{"compound": "β-VTeO4", "space_group": "#14", "system": "(100) facet", "method": "DFT-r2SCAN", "valence band maximum below the vacuum level [eV]": 5.95}
{"compound": "Mg2AuTaO6", "space_group": "#11", "system": "(12-1) facet", "method": "DFT-r2SCAN", "valence band maximum below the vacuum level [eV]": 7.25}
{"compound": "ordered Hg0.8Zn0.2Se", "space_group": "#160", "system": "(11-20) facet", "method": "DFT-r2SCAN", "valence band maximum below the vacuum level [eV]": 5.59}
{"compound": "SrNb2O4", "space_group": "#57", "system": "(010) facet", "method": "r2SCAN+rVV10", "valence band maximum below the vacuum level [eV]": 2.52}
{"compound": "TlIn5S6", "space_group": "#11", "system": "(101) facet", "method": "DFT-r2SCAN", "valence band maximum below the vacuum level [eV]": 5.60}
{"compound": "TlBa2FeO5", "space_group": "#15", "system": "(51-1) facet", "method": "r2SCAN+U", "valence band maximum below the vacuum level [eV]": 4.48}
{"compound": "Cs2RbAg3P2", "space_group": "#166", "system": "(0001) facet", "method": "r2SCAN+rVV10", "valence band maximum below the vacuum level [eV]": 2.26}
{"compound": "In2Ga3P3S3", "space_group": "#25", "system": "(010) facet", "method": "DFT-r2SCAN", "valence band maximum below the vacuum level [eV]": 6.08}
{"compound": "YSbO4", "space_group": "#2", "system": "(001) facet", "method": "DFT-r2SCAN", "valence band maximum below the vacuum level [eV]": 5.78}
{"compound": "MgZnO2", "space_group": "Pna21", "system": "(120) surface", "method": "DFT-r2SCAN", "valence band maximum below the vacuum level [eV]": 5.73}
{"compound": "Tl2Pd3Se4", "space_group": "#69", "system": "(001) facet", "method": "DFT-r2SCAN", "valence band maximum below the vacuum level [eV]": 4.77}
{"compound": "CsGdCdTe3", "space_group": "#63", "system": "(010) facet", "method": "r2SCAN+rVV10", "valence band maximum below the vacuum level [eV]": 3.00}
{"compound": "SrMg2Bi2", "space_group": "#164", "system": "(10-11) facet", "method": "DFT-r2SCAN", "valence band maximum below the vacuum level [eV]": 3.89}
{"compound": "Cu2ZnSiTe2Se2", "space_group": "#5", "system": "(100) facet", "method": "DFT-r2SCAN", "valence band maximum below the vacuum level [eV]": 4.73}
{"compound": "ScSbS3", "space_group": "#62", "system": "(001) facet", "method": "DFT-r2SCAN", "valence band maximum below the vacuum level [eV]": 6.04}
{"compound": "MnTe", "space_group": "#216", "system": "(110) facet", "method": "DFT-r2SCAN", "valence band maximum below the vacuum level [eV]": 5.78, "measured": "MnTe (P63mc): ionisation energy = 5 eV (film, UPS work function plus XPS valence-band maximum)"}